Simulation summary

In the lab, PbTe (Fm-3m) shows a volume of 33.61 Å³/atom (298 K, diffraction).
Q: What does RPBE give for rock-salt PbTe in Fm-3m?
A: The volume is 37 Å³ per atom.